First-principles data

Formula, Symmetry, Case, experimental value, Functional, Calculated smallest direct gap [eV]
3C-GaP, -, -, smallest direct gap 2.88 eV (0 K), PBEsol, 1.820
cadmium arsenide (CdAs2), "I4122, No. 98", -, -, PBEsol, 0.816
zinc-blende ZnSe, "F-43m, No. 216", -1.5% biaxial strain in the (001) plane, "unstrained ZnSe (zincblende, F-43m): band gap 2.82 eV (0 K)", PBE, 1.182
zinc-blende CdTe, -, +2% biaxial strain in the (001) plane, unstrained CdTe (F-43m): band gap 1.5 eV (bulk), LDA, 0.505
BN, F-43m, +2% biaxial strain in the (111) plane, "BN (hexagonal (h-BN), P63/mmc): smallest direct gap 6.4 eV (film, 300 K, photocurrent spectroscopy)", GW (G₀W₀@PBEsol), 10.60
fluorite CaF2, -, at 8 GPa, "CaF2 (fluorite, Fm-3m) at ambient pressure: smallest direct gap 11.7 eV (single crystal, Γ15-Γ1 interband transition, above exciton peak, reflection spectra)", GW (G₀W₀@PBE), 11.42
defect chalcopyrite Al2HgSe4, "I-4, No. 82", -, -, PBE, 1.461
BeCd2SeTe2, "I-4m2, No. 119", -, -, B3LYP, 2.193
ordered In0.5Ga0.5P, "P3m1, No. 156", -, "In0.5Ga0.5P (alloy, F-43m): band gap 1.9 eV (295 K)", HSE06@PBE, 1.411
ordered AlAs0.5Sb0.5, "P-4m2, No. 115", +2% biaxial strain in the (001) plane, -, GW (G₀W₀@PBE), 1.250
magnesium beryllium nitride (MgBe2N2), "P-3m1, No. 164", at 4.5 GPa, -, GW (G₀W₀@PBEsol), 7.107
lead zinc sulfide (PbZnS2), "P-4m2, No. 115", -, -, HSE06@PBE, 2.206
aluminum gallium nitride (Al2GaN3), "P-3m1, No. 164", -, "Al2GaN3 (alloy, P63mc): band gap 4.87 eV (film, optical transmittance and reflectance)", HSE06, 5.276
2H-AlN, -, -, "band gap 6.2 eV (2H, 300 K)", r2SCAN+D4, 5.009
AlCaSiH, "P3m1, No. 156", -2% biaxial strain in the (0001) plane, -, HSE06@PBE, 1.848
sodium indium selenide (NaInSe2), "R-3m, No. 166", -, -, GW (G₀W₀@PBE), 2.149
SiC, "P3m1, No. 156", +1.5% biaxial strain in the (0001) plane, "unstrained SiC (3C, F-43m): smallest direct gap 6.0 eV (298 K)", PBE0@PBE, 4.037
lithium zinc fluoride (LiZnF3), "Pm-3m, No. 221", -, -, r2SCAN, 6.365
calcite-type AlBO3, -, -, -, GW (G₀W₀@PBEsol), 8.732
scandium gallium aluminum nitride (ScGaAlN3), "P3m1, No. 156", -, -, r2SCAN, 2.443
cubic AlAs, -, on the lattice of GaAs, "unstrained AlAs (cubic, F-43m): smallest direct gap 2.95 eV", PW91, 2.127
cubic BAs, -, at 8 GPa, "BAs (F-43m) at ambient pressure: smallest direct gap 4.12 eV (298 K, ellipsometry)", WC, 3.391
scandium gallium nitride (Sc2GaN3), "Immm, No. 71", -, -, PBE, 1.722
rubidium sodium rhodium fluoride (Rb2NaRhF6), "Fm-3m, No. 225", -, -, HSE06, 4.476
niningerite (MgS), -, +3% shear strain between [110] and [001], -, GLLB-SC, 6.115
PtS, P42/mmc, -4.5% biaxial strain in the (001) plane, "unstrained PtS (tetragonal, B17, P42/mmc): optical gap 0.8 eV (polycrystal)", GW (G₀W₀@PBE), 0.850
antifluorite Na2S, Fm-3m, +2% biaxial strain in the (001) plane, -, HSE06@PBE, 3.356
RbO3Cl, R3m, -, -, r2SCAN+D3(BJ), 5.674
rock-salt CaTe, -, -, -, GW (G₀W₀@PBE), 3.974
fluorite-type BaF2, -, at 5 GPa, "BaF2 (fluorite, Fm-3m) at ambient pressure: smallest direct gap 11.0 eV (single crystal, Γ15-Γ1 interband transition, above exciton peak, reflection spectra)", LDA (VWN), 6.980
hexagonal Na3P, -, "+2% biaxial strain in the (0001) plane, other dimensions held", -, HSE06@PBE, 1.050
AlBAs2, "R3m, No. 160", -, -, HSE03, 1.133